CHGNet 0.3.0+D3(BJ) (machine-learned potential) predicts that 4H-SnS2 (at 4.5 GPa) has an atomic volume of 20.6 Å³ per atom.
PBEsol predicts that CaYC4 in Cmmm has an atomic volume of 14.1 Å³ per atom.
HSE06 gives TiRh4Al3 in P4/mmm an atomic volume of 13.5 Å³ per atom.
PBEsol predicts that Mg2ZnN2 in I4/mmm (at 16 GPa) has an atomic volume of 10.6 Å³ per atom.
PET-MAD-S 1.6 (machine-learned potential) predicts that AgTl2GaF6 in P-3m1 has an atomic volume of 18.2 Å³ per atom.
HSE06+D3 gives BSeCl in Amm2 an atomic volume of 26.3 Å³ per atom.
PBEsol gives Cd4Hg3S6Se in R3m (at 4 GPa) an atomic volume of 24.0 Å³ per atom.
r²SCAN gives ScAuGe in P63mc (-0.5% uniaxial strain along [11-20]) an atomic volume of 18.6 Å³ per atom. Measurements on unstrained ScAuGe (P63mc) find a volume of 18.34 Å³/atom (diffraction).
MACE-MPA-0 (machine-learned potential) gives CuAuSn in I4/mmm an atomic volume of 18.9 Å³ per atom.
PET-MAD-S 1.6 (machine-learned potential) predicts that Rb4CsH5 in R-3m has an atomic volume of 27.7 Å³ per atom.
HSE06 predicts that PbSi3 in P-6m2 has an atomic volume of 24.2 Å³ per atom.
PBEsol predicts that SrMgHfPt2 in F222 has an atomic volume of 22.0 Å³ per atom.
GFN1-xTB (tight binding) gives GaAl3As4 in P-3m1 (remark: doubtful: it relaxed to a cell whose proportions differ from the given one's by over 8%) an atomic volume of 17.5 Å³ per atom.
PBEsol+D3(BJ) gives kesterite Ag2ZnSnS4 an atomic volume of 22.0 Å³ per atom.
PET-OMat-S+D3(BJ) (machine-learned potential) predicts that Ag2ZnO4 in I41/a has an atomic volume of 11.6 Å³ per atom.
r2SCAN+D3(BJ)-ATM+SOC predicts that ZrVSn in I4/mmm has an atomic volume of 19.4 Å³ per atom.